{"formula": "ordered Na₂Mo₀.₅W₀.₅O₄", "sg": "No. 216", "case": "+2.4% axial strain along [110] at fixed cross-section", "xc": "r2SCAN", "mean NN distance [angstrom]": 1.955, "shortest Mo–X distance (X in the first shell) [angstrom]": 1.779, "largest Mo–ligand distance in the first coordination shell [angstrom]": 1.779}
{"formula": "LiPO₂", "sg": "No. 166", "xc": "MACE-MPA-0 (machine-learned potential)", "lowest zone-center optical phonon frequency (negative if imaginary) [cm-1]": -388.5}
{"formula": "CaCu5-type YCu₅", "xc": "r2SCAN", "calculated bandgap [eV]": 0.00}
{"formula": "cubic Rb₂KCrF₆", "xc": "LDA", "magnetic moment [μB per atom]": 0.30}
{"formula": "ordered Hf₀.₂₅Zr₀.₂₅Ti₀.₅O₂", "sg": "No. 82", "case": "+2.4% (001) biaxial strain", "xc": "mBJ", "calculated direct gap Eg,dir [eV]": 4.005}
{"formula": "CoNiSe₂", "sg": "No. 164", "xc": "r2SCAN", "DOS within ~0.2 eV of EF [states/eV per atom]": 0.779, "average vF [10⁵ m/s]": 3.409}
{"formula": "AuCu₃Ge₄", "sg": "No. 10", "xc": "PW91", "V/N [Å³ per atom]": 17.1}
{"formula": "PtNiGe2", "sg": "P21/m", "case": "-0.5% biaxial strain in the (001) plane", "xc": "PBE", "DOS within ~0.2 eV of EF [states/eV per atom]": 0.385, "elastic strain energy [meV atom⁻¹]": 0.572, "mean biaxial stress (tension positive) [GPa]": -1.057}
{"formula": "Ba₂SnRuO₆", "sg": "No. 123", "xc": "WC", "remark": "doubtful", "maximum local spin moment [Bohr magnetons]": 1.154}
{"formula": "WTiAl₁₀", "sg": "No. 149", "xc": "PET-OMat-S (machine-learned potential)", "shear modulus (VRH average) [GPa]": 76.35, "aggregate Young's modulus Y (VRH) [GPa]": 184.7, "elastic tensor component C11 [GPa]": 187.2, "elastic tensor component C12 [GPa]": 56.10, "elastic tensor component C13 [GPa]": 63.30, "elastic tensor component C33 [GPa]": 218.2}
{"formula": "rock-salt AgBr", "xc": "PBEsol", "V/N [Å³ per atom]": 22.8, "expt.": "volume 24.04 Å³/atom (diffraction)"}
{"formula": "ZrTaC2", "sg": "P4/mmm", "xc": "PET-MAD-S 1.6 (machine-learned potential)", "V/N [Å³ per atom]": 12.0}